DFT results

Calculations on WMoN2 (space group Pmm2) (+0.75% uniaxial strain along [010]) with PBEsol yield a computed band-gap energy of 0.00 eV.
Calculations on SnC (space group P6_3mc) (-0.8% uniaxial strain along [1-100]) with PBEsol yield a mean transverse strain ε_trans of 0.174 %.
Calculations on Ga4SeS3 (space group P3m1) (-1.6% biaxial strain in the (0001) plane) with PBE+D3(BJ) yield a volume of 21.7 Å^3/atom.
Calculations on γ-H2CdO2 (+1% uniaxial strain along [100]) with LDA yield an energy relative to the unstrained structure of 0.073 meV per atom and a uniaxial stress σ (positive in tension) of 0.378 GPa.
With BLYP, we obtain for Li2NbSe2 (space group P-4m2) (+0.8% biaxial strain in the (001) plane) a volume of 22.2 Å^3/atom.
Calculations on CuGe2Zn3O6 (space group P4mm) (at 3 GPa) with PBEsol (remark: doubtful) yield a density of states within about 0.4 eV of the Fermi energy of 0.157 states/eV per atom.
With Tersoff (force field), we obtain for 4H-SiC (space group P6_3mc) (+2.4% biaxial strain in the (0001) plane, other dimensions held) an energy relative to the unstrained structure of 21.22 meV per atom and an average in-plane stress (tensile positive) of 13.33 GPa.
With SevenNet-0 (machine-learned potential), we obtain for 2H-CuAlO2 (space group P6_3/mmc) a ΔHf of -2.11 eV/atom.
With PET-OMAD-S+D3(BJ) (machine-learned potential), we obtain for Ga7AlP3As5 (space group Cm) (-0.8% biaxial strain in the (001) plane) an energy relative to the unstrained structure of 1.030 meV per atom and an average in-plane stress (tensile positive) of -1.016 GPa.
With PBEsol, we obtain for Li3Ag3Sn2 (space group Pmm2) (-1% biaxial strain in the (001) plane) a computed band-gap energy of 0.00 eV.
With PBE+U, we obtain for EuRuSi (space group Pnma) a computed gap between occupied and unoccupied bands at the sampled k-points (may overestimate the band gap, reported as 0 below 0.1 eV) of 0.00 eV.
Calculations on In2BN3 (space group P6_3mc) with r2SCAN yield a density of 6.289 g/cc, an average distance from each atom to its closest neighbor of 1.859 angstrom, a lattice parameter a of 3.266 angstrom, a unit cell dimension c of 16.15 angstrom and an In-site bond length averaged over the 4 nearest neighbours of 2.105 angstrom.
Calculations on 6H-ZnS (space group P6_3mc) (+0.8% biaxial strain in the (0001) plane) with PBEsol yield a lattice parameter a of 3.818 angstrom, a unit cell dimension c of 18.49 angstrom, a density of 4.160 g/cc, an average distance from each atom to its closest neighbor of 2.325 angstrom, a minimum distance from Zn to its nearest neighbors of 2.323 angstrom and a longest center-to-vertex distance in the Zn coordination polyhedron of 2.332 angstrom. When unstrained ZnS (6H, P63mc) is measured, a = 3.82, c = 18.72 Å and the density is 4.099 g/cm³.
Calculations on Na12Hg2CuAgO8 (space group Amm2) with r2SCAN yield a volume of 17.8 Å^3/atom.
Calculations on CdZn3O4 (space group Cm) with TASK yield a hole effective mass (harmonic mean over directions) of 0.679 m_0.
Calculations on Nb2Cu3Ag (space group R-3m) with PET-OMat-S (machine-learned potential) yield an elastic tensor component C44 of 61.19 GPa, a polycrystalline Poisson's ratio ν (Hill average) of 0.341, a longitudinal sound speed in the polycrystalline material of 4.942 km/s, a S-wave velocity of the polycrystalline material of 2.425 km/s and a Debye temperature from elastic wave velocities of 329.1 K.
With r2SCAN, we obtain for BaCaHfZrO6 (space group I-4) (remark: doubtful) a hole effective mass (harmonic mean over directions) of 1.370 m_0.
Calculations on PtPdTe2S2 (space group Pm) (+1.6% biaxial strain in the (001) plane) with r2SCAN+D3(BJ) yield a computed band-gap energy of 0.00 eV.
Calculations on Zn6S3SeTe2 (space group P3m1) with PBEsol yield an average electron effective mass of 0.12 m_0.
Calculations on L11 NiCu with LDA (remark: doubtful) yield a density of states within about 0.2 eV of the Fermi energy of 0.801 states/eV per atom.
With GW (G0W0 from PBE), we obtain for ScAl3O6 (space group R3) a computed lowest direct band-gap energy E_dir of 7.959 eV.
Calculations on rock salt HfN (space group Fm-3m) with r2SCAN yield a bulk elastic modulus of 292 GPa. Experiment gives it a bulk modulus of 306 GPa (rock salt, from single-crystal elastic constants).
Calculations on antifluorite Mg2Pb with PBE yield a volume of 27.7 Å^3/atom. Measurements on it find a volume of 26.62 Å³/atom (diffraction).
Calculations on GaSc6InN8 (space group C2/m) with r2SCAN (remark: doubtful: it includes the strain energy of another functional's geometry) yield a ΔHf of -1.63 eV/atom.